Calculated properties

According to DFT-PBEsol, BiGaS3 [P21/m, No. 11] has a volume of 25.5 Å³ per atom.
At the DFT-r2SCAN level, GaIn2B2N5 [Cm, No. 8] shows a formation energy of -0.30 eV per atom.
According to rev-vdW-DF2, CdS [P3221] (on the lattice of HgS) (remark: doubtful) has a computed smallest direct gap of 0.422 eV. Experiment gives unstrained CdS (P63mc) a band gap of 2.45 eV (298 K).
According to DFT-HSE06, NbAg4 [I4/m, No. 87] (-1% equibiaxial strain in (001)) has a lowest optical phonon at the zone centre (negative if imaginary) of 114.9 cm⁻¹.
At the DFT-HSE06 level, Sr6ZrO8 [Fm-3m, No. 225] (remark: doubtful) shows a hole mass (harmonic mean over directions) of 1.297 m_e.
According to DFT-HSE06, Ca2AlSbO6 [C2/m] has a computed band gap of 5.04 eV.
According to HSE12s, SiP (silicon monophosphide) [P-3m1, No. 164] (remark: doubtful: it includes the strain energy of another functional's geometry) has an energy relative to the R-3m structure of 3.09 meV/atom.
According to DFT-HSE06, ordered Zn1.5Cd0.5OS [C2, No. 5] has a computed band gap of 2.13 eV.
According to DFT-HSE06, LaCuOS [P4/nmm] has a computed band gap of 2.98 eV. In the lab, it shows a band gap of 3.14 eV (tetragonal, direct).
At the DFT-PBEsol level, CaRhGa3 [I4mm, No. 107] shows a formation energy of -0.55 eV per atom.
According to DFT-r2SCAN, Y2AlSi2 [Immm, No. 71] (+1% equibiaxial strain in (001)) has a lattice constant a of 4.118 Å, a lattice constant b of 5.767 Å, a lattice constant c of 8.701 Å, a density of 4.194 g/cm³, a mean distance to the nearest neighbour of 2.702 Å and a shortest distance from Si to its first shell of neighbours of 2.418 Å. When Y2AlSi2 (Immm) is measured, a = 4.05, b = 5.748, c = 8.663 Å (single crystal, single-crystal X-ray diffraction, on the paper's own axes).
According to optB88-vdW, YScIn2N4 [R-3m, No. 166] (at 10 GPa) has a computed smallest direct gap of 2.375 eV.
At the DFT-PBEsol level, Mn3HgTe4 [P1, No. 1] shows a formation energy of 0.01 eV per atom.
At the DFT-r2SCAN level, SrAuZn2Si [Fmm2, No. 42] shows a volume of 19.9 Å³ per atom.
At the PET-OMat-S (machine-learned potential) level, ordered Zr2Ni2Al0.5Ga0.5Sb [I-4, No. 82] shows a transverse speed of sound in a polycrystal of 3.175 km/s and an elastic Debye temperature of 398.4 K.
According to DFT-HSE06, ScCu4Ga [Cmmm] (on the lattice of YCu4Ga) has a computed band gap of 0.00 eV.